DFT results

[HSE06@PBE] CsSbO2 in C2/c, (001) surface, 4.7 Å film: calculated smallest direct gap = 3.751 eV
[PBE+D3] Be2Se3Te3Zn4 in Cm, no. 8 (remark: doubtful: it includes the strain energy of another functional's geometry): energy of formation = -0.51 eV/atom
[PET-MAD-S 1.6 (machine-learned potential)] AuCu5 in P2/m, (001) surface, 19.3 Å film: surface energy = 1.68 J/m2
[PBEsol] rock-salt TiN in Fm-3m, (001) surface, 12.6 Å film: calculated band gap = 0.00 eV; vs experiment: bulk TiN (rock-salt (B1), Fm-3m): band gap = 0 eV (a metal, no gap)
[PET-MAD-S 1.6 (machine-learned potential)] Ga4PSb3 in P-43m, no. 215: energy of mixing from GaP and GaSb in the F-43m structure = 51.67 meV/atom
[PBEsol] tarbuttite (HO5PZn2), Al atom occupying a Zn lattice site (site 1 of 2), site fraction 1/8: lattice constant a = 5.480 Å, lattice constant b = 5.686 Å, lattice constant c = 6.630 Å, mean distance from the doped site to its 5 nearest neighbours = 1.881 Å, change in volume per atom = 1.423 %
[r2SCAN] CdMgO6Sn2 in R3, no. 146: energy of formation = -2.00 eV/atom
[PBEsol] (010)-oriented AlGaLi2O4 surface in C2/m, no. 12, 7.1-Å-thick slab: surface energy = 1.92 J/m2
[PBE+D4] (11-20)-oriented AlInN2 surface in P3m1, no. 156, 6.6-Å-thick slab: calculated band gap = 1.22 eV; vs experiment: Al0.5In0.5N (alloy, wurtzite, P63mc): optical gap = 2.56 eV (film, sputtered on sapphire, degenerate n-type 10^20-10^21 cm-3, Burstein-Moss shifted)
[PET-OMat-S (machine-learned potential)] Au3Ag in C2/m, (010) surface, 5.7 Å film: surface energy = 0.86 J/m2
[r²SCAN+rVV10] O3W in Cmcm, no. 63: calculated widest gap near the Fermi level = 1.522 eV, calculated gap between filled and empty levels = 1.522 eV; vs experiment: O3W (P21/c): band gap = 2.8 eV (n-type)
[MACE-MPA-0 (machine-learned potential)] Cs2ClI in R-3m: energy of formation = -1.86 eV/atom
[PBE0] InN2Sc in Pmm2, no. 25, C atom occupying a N lattice site (site 5 of 6), doped with 8.33% carbon: calculated gap between filled and empty levels = 0.000 eV
[rev-vdW-DF2] CdI2-type HfSe2: calculated smallest direct gap = 1.382 eV; vs experiment: smallest direct gap = 2.02 eV (1T, reflectivity)
[SCAN] Ga2SSe, two-dimensional (2D) nanosheet (remark: doubtful): electron affinity = 3.77 eV
[MACE-MPA-0 (machine-learned potential)] (001)-oriented bronze-phase O2Ti surface, 18.8-Å-thick slab: surface energy = 0.35 J/m2; vs experiment: O2Ti (rutile, P42/mnm): mean surface energy = 2.2 J/m² (calorimetry)